Calculated properties

PBEsol predicts that Sb3Se2 [R-3m] has a mean atomic volume of 26.9 Å^3/atom.
r2SCAN+SOC gives Y3Au2In [P4/mmm] (+1% (100) biaxial strain) a mean atomic volume of 24.4 Å^3/atom.
SCAN+rVV10 predicts that In3GaAl2N6 [P3m1] has a mean atomic volume of 13.0 Å^3/atom.
rev-vdW-DF2 gives TaNb2HfC4 [P3m1] a mean atomic volume of 13.5 Å^3/atom.
PET-OMAD-S (machine-learned potential) predicts that AuInSn [F-43m] has a mean atomic volume of 24.0 Å^3/atom.
PBEsol gives Mg2Cd2ZnSe5 [Imm2] a mean atomic volume of 26.1 Å^3/atom.
r2SCAN gives Cd2Ge2AsP3 [C2] (uniaxially strained by -2% along [100]) a mean atomic volume of 22.9 Å^3/atom.
PBEsol predicts that Ba2LaRuO6 [R-3] (remark: not the ground state) has a mean atomic volume of 15.3 Å^3/atom. In the lab, Ba2LaRuO6 (P-1) shows a volume of 15.59 Å³/atom (diffraction).
r2SCAN predicts that TaNO [C2/m] (+1.2% (100) biaxial strain) has a mean atomic volume of 13.6 Å^3/atom. In the lab, unstrained TaNO (C2/m) shows a volume of 13.51 Å³/atom (diffraction).
HSEsol+SOC gives Zn2Ga2Sn2BiSb5 [C2] a mean atomic volume of 30.4 Å^3/atom.
r2SCAN gives In2AlGaS6 [P1] a mean atomic volume of 24.2 Å^3/atom.
HSE06 gives LiMgSeI [R3m] a mean atomic volume of 28.8 Å^3/atom.
AM05 predicts that TiMo5 [P-3m1] has a mean atomic volume of 15.2 Å^3/atom.
BEEF-vdW predicts that Hf6NiSb2 [P-62m] has a mean atomic volume of 20.7 Å^3/atom.
PBEsol predicts that LiYAuIn [F-43m] has a mean atomic volume of 19.3 Å^3/atom.
MS-PBEl gives Heusler ZrRu2Sn (-1% (001) biaxial strain) a mean atomic volume of 16.4 Å^3/atom.
rVV10 gives Mg2Al2Te4Se [P-3m1] (uniaxially strained by +1% along [1-100]) a mean atomic volume of 29.5 Å^3/atom.
r2SCAN0 gives Li2MgCdSb2 [P-4m2] a mean atomic volume of 24.3 Å^3/atom.
LAK predicts that AgF [P63/mmc] (-2.4% biaxial strain in the (0001) plane) has a mean atomic volume of 14.8 Å^3/atom. Experimentally, unstrained AgF (Fm-3m) has a volume of 14.89 Å³/atom (diffraction).
PBEsol gives Lu3AlO [Pm-3m] a mean atomic volume of 18.7 Å^3/atom.
optPBE-vdW gives CsBeCl3 [C2/m] a mean atomic volume of 28.7 Å^3/atom.
PET-OMat-S (machine-learned potential) predicts that MgCd2Zn2Te5 [Imm2] has a mean atomic volume of 33.2 Å^3/atom.
PBEsol gives LiAgPbSnS2Se2 [P1] a mean atomic volume of 24.2 Å^3/atom.
LDA gives Si2STeSe2 [Cm] (remark: doubtful: it relaxed to a cell whose proportions differ from the given one's by over 8%) a mean atomic volume of 27.2 Å^3/atom.